Calculated properties

Formula  Symmetry  Case  Method  Remark  Result  experiment
tetragonal In  No. 141  -  GGA-PBE  -  DOS near E$_{F}$ (about ±0.2 eV) 0.551 states/eV per atom; ⟨v$_{F}$⟩ 12.60 10⁵ m/s  -
monoclinic Co$_{2}$AgCu$_{2}$  No. 12  -1% strain applied along the [001] axis  GGA-PBEsol  -  magnetic moment per atom 0.65 μB per atom  -
orthorhombic NaSH  No. 57  -  PBE0@PBE  -  calculated bandgap energy 5.01 eV  -
Sc2Sn2O7  Fd-3m  at 6 GPa  GGA-PBE  -  calculated direct band gap 2.885 eV  -
Sn2Ge3Si3  Cm  -  GGA-PBE  -  DOS near E$_{F}$ (about ±0.4 eV) 0.061 states/eV per atom  -
Sc6InN7  R-3m  at 2 GPa  GGA-PBEsol  -  unit cell dimension a 3.178 Å; lattice parameter c 54.17 Å; volumetric mass density 5.073 g/cm3; ⟨d$_{NN}$⟩ 2.235 Å; shortest bond length from Sc to its first coordination sphere 2.213 Å; longest Sc bond length in the first coordination shell 2.242 Å  -
cubic perovskite BaIrO$_{3}$  -  -  GGA-PBEsol  doubtful  magnetic moment per atom 0.00 μB per atom  BaIrO3 (9-layer polytype, C2/m): saturation moment per atom 0.006 μB (5 K, magnetisation)
tetragonal Mn$_{2}$FeNi  No. 123  (100) in-plane biaxial strain of -0.75%  GGA-PBE  -  magnetic moment per atom 1.83 μB per atom  -
cubic TaZn$_{2}$  No. 227  -1% strain applied along the [111] axis  GGA-PBE  -  unit cell dimension a 7.087 Å; volumetric mass density 11.64 g/cm3; ⟨d$_{NN}$⟩ 2.639 Å; shortest bond length from Zn to its first coordination sphere 2.495 Å; longest Zn bond length in the first coordination shell 2.516 Å; average transverse strain 0.255 %  -
BiCu3S3  R-3  +0.8% biaxial strain in the (0001) plane  GGA-PBE  -  energy relative to the unstrained structure 0.829 meV per atom; avg. in-plane stress (+ = tension) 0.872 GPa  -
orthorhombic YSc$_{2}$In$_{2}$N$_{5}$  No. 44  (001) plane strained biaxially by +2%, remaining dimensions unchanged  DFT-LDA  -  energy relative to the unstrained structure 13.88 meV per atom; avg. in-plane stress (+ = tension) 8.821 GPa  -
zinc-blende Si$_{0.5}$Ge$_{0.5}$  -  -  GFN1-xTB (tight binding)  -  G$_{VRH}$ 38.97 GPa; E$_{VRH}$ 99.92 GPa; elastic stiffness c11 114.3 GPa; elastic stiffness c12 57.40 GPa; elastic stiffness c44 48.13 GPa; Poisson's ratio (Voigt–Reuss–Hill average) 0.282  -
tetragonal Fe$_{2}$CoCu  No. 139  -  WC  doubtful: it includes the strain energy of another functional's geometry  ΔE$_{f}$ 0.09 eV per atom  -
cubic ordered SrHf$_{0.5}$Ti$_{0.5}$O$_{3}$  No. 225  uniaxial ε_[001] = -3.6%, ε$_{⊥}$ = 0  GGA-PBE  -  energy relative to the unstrained structure 20.33 meV per atom; uniaxial stress (+ tensile, − compressive) -14.26 GPa  -
tetragonal Pb$_{3}$C$_{2}$Ge  No. 119  -  r2SCAN meta-GGA  doubtful  DOS near E$_{F}$ (about ±0.2 eV) 0.229 states/eV per atom  -
tetragonal Zn$_{3}$SeTe$_{2}$  No. 119  -  r²SCAN+rVV10+SOC  -  lowest q = 0 optical phonon frequency ν$_{opt}$ (minus sign if imaginary) 52.44 cm⁻¹  -